{"compound": "Li3SbSe4", "space_group": "I-42m", "method": "HSE06", "calculated minimum direct energy gap [eV]": 2.513}
{"compound": "ordered Ga₀.₆Al₀.₄As", "space_group": "I4̄m2, #119", "system": "on the lattice of Ga3Al2P5", "experiment": "Ga0.6Al0.4As (alloy, F-43m): band gap 1.92 eV (film, 296 K, band-edge photoluminescence peak energy, composition by AES)", "method": "r2SCAN", "calculated minimum direct energy gap [eV]": 1.685}
{"compound": "ordered SnS₀.₂₅Te₀.₇₅", "space_group": "R3̄m, #166", "method": "r2SCAN0+SOC", "remark": "doubtful: the cells may be in different spin or electronic states, so their differences needn't come from the stated change", "calculated minimum direct energy gap [eV]": 0.211}
{"compound": "HfGeO4", "space_group": "C2/m", "method": "HSE06", "calculated minimum direct energy gap [eV]": 5.738}
{"compound": "ordered Mg₀.₇₅Cd₀.₂₅Te", "space_group": "P4̄3m, #215", "system": "-0.5% uniaxial strain along [111]", "experiment": "Mg0.75Cd0.25Te (alloy, F-43m): band gap 2.8 eV (film)", "method": "LDA", "calculated minimum direct energy gap [eV]": 1.623}
{"compound": "Na3LuBrCl5", "space_group": "P1", "method": "PBEsol", "calculated minimum direct energy gap [eV]": 4.881}
{"compound": "HgCs₂ClBr₃", "space_group": "Immm, #71", "system": "-1% biaxial strain in the (100) plane", "method": "DD-r2SCANH", "calculated minimum direct energy gap [eV]": 4.365}
{"compound": "Cd₂CaAs₂", "space_group": "P3̄m1, #164", "method": "TASK", "calculated minimum direct energy gap [eV]": 1.419}
{"compound": "SiO2", "space_group": "Cc", "experiment": "SiO2 (P42/mnm): optical gap 8.75 eV (single crystal, 290 K, optical absorption threshold)", "method": "DD-RSH-CAM", "calculated minimum direct energy gap [eV]": 11.07}
{"compound": "K2HfH6", "space_group": "P-62m", "system": "+1% biaxial strain in the (0001) plane", "method": "N12-SX", "calculated minimum direct energy gap [eV]": 5.340}
{"compound": "Al₂ScN₃", "space_group": "I4̄m2, #119", "system": "+1% uniaxial strain along [001]", "method": "HSE06", "calculated minimum direct energy gap [eV]": 3.603}
{"compound": "ZnSr₂BaSi₂O₈", "space_group": "P3̄m1, #164", "method": "TM", "calculated minimum direct energy gap [eV]": 4.719}
{"compound": "CsNaS", "space_group": "P-6m2", "method": "PBEsol", "calculated minimum direct energy gap [eV]": 1.895}
{"compound": "ordered Sc₀.₅Al₀.₅N", "space_group": "P3m1, #156", "system": "-2.25% uniaxial strain along [11-20], other dimensions held", "method": "GLLB-SC", "calculated minimum direct energy gap [eV]": 5.612}
{"compound": "HP1-SiS₂", "space_group": "P2₁/c, #14", "system": "+1.6% uniaxial strain along [010]", "method": "rMGGAC", "calculated minimum direct energy gap [eV]": 4.324}
{"compound": "Cu₂S₃", "space_group": "Fdd2, #43", "system": "on the lattice of Ag2S3", "method": "HLE17", "calculated minimum direct energy gap [eV]": 1.903}
{"compound": "Zn₂Cd₂MgSe₅", "space_group": "R3m, #160", "system": "on the lattice of MgCd2Zn2S5", "method": "HSE06", "calculated minimum direct energy gap [eV]": 2.351}
{"compound": "AlNaSe₂", "space_group": "I4̄2d, #122", "method": "HSE06", "calculated minimum direct energy gap [eV]": 3.680}
{"compound": "LaAgCdAs2", "space_group": "P3m1", "method": "PBEsol", "calculated minimum direct energy gap [eV]": 0.491}
{"compound": "Ti₂Si₃C₅", "space_group": "I4̄m2, #119", "method": "HSE06", "calculated minimum direct energy gap [eV]": 1.161, "harmonic average of the effective mass of holes over crystal directions [m0]": 0.648}
{"compound": "ordered CdS₀.₇₅Te₀.₂₅", "space_group": "Cm, #8", "system": "-1.5% uniaxial strain along [100], other dimensions held", "method": "HSEsol+SOC", "calculated minimum direct energy gap [eV]": 1.192, "E_strained − E_unstrained [meV/atom]": 1.549, "uniaxial stress (+ tensile, − compressive) [GPa]": -1.253}
{"compound": "OsSi₄P₄", "space_group": "P1, #1", "system": "-1.5% uniaxial strain along [010]", "method": "HISS", "calculated minimum direct energy gap [eV]": 2.914}
{"compound": "CdZn3Se4", "space_group": "R3m", "experiment": "CdZn3Se4 (alloy, F-43m): band gap 2.46 eV (film, 15 K, photoluminescence)", "method": "RS-DDH", "calculated minimum direct energy gap [eV]": 1.929}
{"compound": "ordered MgS₀.₅Se₀.₅", "space_group": "I4̄2d, #122", "method": "GW (G₀W₀@r2SCAN)", "calculated minimum direct energy gap [eV]": 4.817}